NiFeF6 (P-1) was studied in r2SCAN+U, where its computed smallest direct gap equals 1.20 eV.
MgGa2ZrN4 (R3m) was studied in r2SCAN+rVV10, where its computed bandgap energy equals 2.00 eV.
Within r²SCAN, Co3Cu2Be2Ga2 (I4/mmm) is found to have a V/N of 10.5 Å³/atom.
Within phonons alone in r2SCAN, at 300 K, B27 TiSi is found to have an electronic mean free path ℓ at T = 300 K calculated with r²SCAN of 16.0 nm.
LiPdCu4 (P4/mmm) was studied in r²SCAN, where its Drude plasma frequency calculated with r2SCAN equals 5.97 eV, its r2SCAN resistivity of a square wire of width 8 nm at 300 K equals 12.8 μΩ cm, its phonon contribution to the electrical resistivity at 77 K (Ziman formula) equals 0.65 μΩ cm, its r2SCAN phonon-limited TCR at 300 K equals 0.372 % per K, its Drude mean free time of electrons at 300 K from the r2SCAN functional equals 31.0 fs and its ratio of the largest to the smallest principal resistivity calculated with r2SCAN equals 1.51.
Sr6HgRe12O48 (P422) was studied in r²SCAN, where its theoretical density equals 4.66 g cm⁻³, its E_hull (compound itself excluded from the hull) equals 3 meV per atom and its atomization energy per atom equals 5.72 eV/atom.
Ga3HfN4 (P3m1) was studied in r²SCAN, where its integrated solar absorptance A_sol of an optically flat surface equals 67 %, its plasmonic quality factor −ε_1/ε_2 at 633 nm equals 0.00, its optical reflectivity at a wavelength of 633 nm equals 35 %, its visible light transmittance of a film 10 nm thick equals 76 %, its absolute reflectance anisotropy between polarizations at 633 nm equals 13 points and its intermediate-to-maximum principal plasma frequency ratio equals 1.
SrZn2Ge2O7 (Pmn21) was studied in r²SCAN, where its V/N equals 14.1 Å³/atom.
MgAlB (F-43m) was studied in r²SCAN, where its theoretical density equals 2.50 g cm⁻³, its E_hull (compound itself excluded from the hull) equals 124 meV per atom, its atomization energy per atom equals 3.81 eV/atom and its electronic DOS g(E_F) equals 0.03 per eV per atom.
Within r²SCAN, Th2Si (I4/mcm) is found to have a theoretical density of 9.99 g cm⁻³, an atomization energy per atom of 6.07 eV/atom and an electronic DOS g(E_F) of 0.583 per eV per atom.
Within r2SCAN+D4, Bi2HgS4 (Fd-3m) is found to have a V/N of 26.9 Å³/atom. In experiments on Bi2HgS4 (C2/m), the volume is 25.32 Å³/atom (diffraction).
Within AMSET (r2SCAN's bands fitted to HSE06's, with spin-orbit coupling), Ga2Al4O9 (P-3c1) (temperature: 300, bands: hse06, carriers: holes, doping: 19) is found to have a S (AMSET, p = 10¹⁹ cm⁻³, T = 300 K) of 514 μV K⁻¹.